DFT results

[hybrid DFT (HSE06)] HgZn3S3Se in R3m, no. 160: lattice parameter along the a axis = 3.965 Å, unit-cell parameter c = 39.07 Å, ρ = 5.356 g/cm3, average nearest-neighbor distance = 2.376 Å
[DFT (PBEsol)] c-boron monophosphide: computed Eg (direct) = 3.374 eV [observed: BP (F-43m): smallest direct gap 4.25 eV (film, photo- and electroreflectance)]
[DFT-LDA] Ca2La4CoNi3 in Cm, no. 8: N(E) within ~0.4 eV of EF = 0.970 states/eV per atom
[HSE06+D3] YTeBr in Pmmn, no. 59: computed electronic band gap = 2.1 eV
[DFT (PBEsol)] CsTlCu2Br3Cl in P1, no. 1: V/N = 33 A^3/atom
[DFT (r2SCAN)] TaNbMoNi in F-43m, no. 216, on the lattice of TaNbMoRh: N(E) within ~0.2 eV of EF = 1.057 states/eV per atom, ⟨vF⟩ = 2.953 10⁵ m/s, spin polarization near EF = -11.10 %, max. atomic spin moment ms = 0.571 μ_B, free-carrier plasma energy averaged over all directions = 4.625 eV, bulk resistivity × MFP, directional mean = 8.911 10⁻¹⁶ Ω m²
[DFT-LDA] MgTiGa2 in P4/mmm, no. 123, +1.6% uniaxial strain along [001]: computed electronic band gap = 0.0 eV
[DFT (PBEsol)] Sr2Fe2OSe2F2 in I4/mmm, no. 139 (remark: doubtful: two programs disagree under PBEsol): N(E) within ~0.2 eV of EF = 0.486 states/eV per atom, spin polarization near EF = -32.73 %